DFT results

InGaS3 (R32) / vdW-DF-cx / calculated band gap: 0.4 eV [measured: InGaS3 (P61): band gap = 2.73 eV (imaging spectroscopic ellipsometry)]
Mo3Nb2 (I4/mmm), (110)-oriented surface, 4.5 Å film / PBEsol / calculated band gap: 0.0 eV
CdLi (Fd-3m) / LDA / calculated band gap: 0.0 eV
IClF6 (Cm) / HSE06 / calculated band gap: 3.0 eV